GFN1-xTB (tight binding) run on iridium, pressure: 5 GPa finished: mean atomic volume = 14.9 Å^3/atom; vs experiment: Ir (Fm-3m) at ambient pressure: volume = 14.15 Å³/atom (diffraction)
PET-OMat-S (machine-learned potential) run on Sc2InN3 [I4/mmm] finished: mean atomic volume = 12.1 Å^3/atom
DFT-r2SCAN run on δ-WN [P-6m2] finished: mean atomic volume = 10.2 Å^3/atom; vs experiment: volume = 10.23 Å³/atom (diffraction)
DFT (LDA) run on LiPd2Sn [Fm-3m] finished: mean atomic volume = 14.9 Å^3/atom; vs experiment: volume = 15.36 Å³/atom (diffraction)
LAK run on indium monophosphide, uniaxially strained by +1% along [111] finished: mean atomic volume = 26.8 Å^3/atom; vs experiment: unstrained InP (F-43m): volume = 25.27 Å³/atom (diffraction)
DFT (LDA) run on B20 iron monosilicide, pressure: 12 GPa finished: mean atomic volume = 10.1 Å^3/atom
DFT-r2SCAN run on gallium(III) antimonide, (001) in-plane biaxial strain of -3.6% finished: mean atomic volume = 27.6 Å^3/atom
DFT-PBEsol run on famatinite Cu3SbS4 [I-42m], pressure: 12 GPa finished: mean atomic volume = 16.9 Å^3/atom; vs experiment: Cu3SbS4 (I-42m) at ambient pressure: volume = 19.49 Å³/atom (diffraction)
DFT-r2SCAN run on B1 zirconium(IV) carbide, uniaxially strained by +3% along [110] finished: mean atomic volume = 13.3 Å^3/atom; vs experiment: unstrained ZrC (Fm-3m): volume = 12.98 Å³/atom (298 K, diffraction)
DFT-PBEsol run on ordered Sc0.5Al0.5N [C2/m] finished: mean atomic volume = 11.5 Å^3/atom
GFN1-xTB (tight binding) run on copper, uniaxially strained by +2% along [111] finished: mean atomic volume = 14.0 Å^3/atom; vs experiment: unstrained Cu (Fm-3m): volume = 11.60 Å³/atom (diffraction)
RPBE+D3 run on zinc monoselenide finished: mean atomic volume = 22.9 Å^3/atom; vs experiment: volume = 22.76 Å³/atom (diffraction)